At the AM05 level, rhombohedral SrNbO3 in R-3c (remark: doubtful: it includes the strain energy of another functional's geometry) shows a formation energy of -2.82 eV per atom.

According to DFT-PBEsol, tetragonal LaPtGe2Al in I4mm (on the lattice of LaPtGe2Si) has a density of states within about 0.2 eV of the Fermi level of 0.383 states/eV per atom.

At the MACE-MPA-0 (machine-learned potential) level, tetragonal MoPt2 in I4/mmm (on the lattice of TaPt2) (remark: without LO-TO splitting) shows a highest zone-center phonon of 129 cm⁻¹.

At the GFN1-xTB (tight binding) level, orthorhombic In2Ga2AlP5 in Imm2 shows a volume of 23.4 Å³ per atom.

At the hybrid DFT (HSE06) level, GeSi5 in Imm2 shows a calculated band gap of 1.13 eV.

According to r2SCAN+rVV10, tetragonal FeAu2Rh in I-4m2 (at 4 GPa) has a magnetic moment of 1.03 μB per atom.

At the DFT-PBEsol level, TlGaCl2F4 in C2/m shows a volume of 16.7 Å³ per atom.

According to DFT (r2SCAN), monoclinic Ca6Se3O2 in C2/m (+1% biaxial strain in the (001) plane) has a lattice constant a of 6.661 Å, a lattice constant b of 11.94 Å, a lattice constant c of 6.668 Å, a density of 3.338 g/cm³, a mean distance to the nearest neighbour of 2.604 Å and a shortest distance from Se to its first shell of neighbours of 2.828 Å.

According to PET-MAD-S 1.6 (machine-learned potential), tetragonal MgGa2SiN4 in I-42m has a volume of 11.0 Å³ per atom.

At the DFT-PBEsol level, GeSi3 in P-3m1 shows a volume of 20.6 Å³ per atom.

In the lab, CoFe0.5Al0.5 (Pm-3m) shows an ordered moment of 2.68 μB (film, 10 nm, for Fe, 300 K, XMCD sum rules). According to PBEsol+SOC, full-Heusler Co2FeAl (-1.2% uniaxial strain along [001]) has a density of states within about 0.2 eV of the Fermi level of 0.308 states/eV per atom, a largest spin moment on one atom of 2.699 μB and a largest orbital moment on one atom, in size of 0.051 μB.

In the lab, unstrained CuO (monoclinic (tenorite), C2/c) shows a highest zone-centre phonon of 625 cm⁻¹ (powder, 300 K, Raman spectroscopy). At the HISS level, CuO in F-43m (-1.2% uniaxial strain along [110]) (remark: doubtful: the cells may differ in a second way, such as a distortion that only some of them made, so their differences needn't come from the stated change; without LO-TO splitting) shows a highest zone-center phonon of 450 cm⁻¹.

In the lab, CdO (Fm-3m) shows a volume of 12.94 Å³/atom (diffraction). According to DFT-PBEsol, tetragonal CdO in I4/m has a volume of 19.1 Å³ per atom.

At the PET-OMAD-S (machine-learned potential) level, orthorhombic ZrTiCu in Imma shows a formation energy of -0.06 eV per atom.

At the WC level, tetragonal Rb2NaLiSe2 in P-4m2 shows a volume of 28.6 Å³ per atom.

At the optB86b-vdW level, trigonal TaMoS3Te in P3m1 shows a magnetic moment of 0.00 μB per atom.

At the DFT-PBEsol level, GaAl2N2P in P21 shows a bulk modulus of 148 GPa.

At the MACE-MPA-0 (machine-learned potential) level, orthorhombic K3Li2I5 in Imm2 shows a volume of 41.2 Å³ per atom.

At the DFT-PBEsol level, monoclinic BaBeSnO4 in Cm shows an electron effective mass of 0.45 electron masses.

According to SevenNet-l3i5 (machine-learned potential), SrTaPt in P4/nmm (remark: doubtful: it relaxed to a cell whose proportions differ from the given one's by over 8%) has a bulk modulus of 76 GPa.

At the TASK level, orthorhombic Li2NiO2 shows a calculated band gap of 1.18 eV.

At the hybrid DFT (HSE06) level, HfZr2GeO8 in P2/m (on the lattice of HfTi2GeO8) shows a mean distance to the nearest neighbour of 1.940 Å and a mean distance from the Zr site to its 6 nearest neighbours of 2.027 Å.

At the DFT (LDA) level, tetragonal ScTi2PtN in I4/mcm shows a formation energy of -1.50 eV per atom.

According to DFT-PBEsol, rhombohedral CsLi2P in R-3m has a lowest optical phonon at the zone centre (negative if imaginary) of 38.32 cm⁻¹.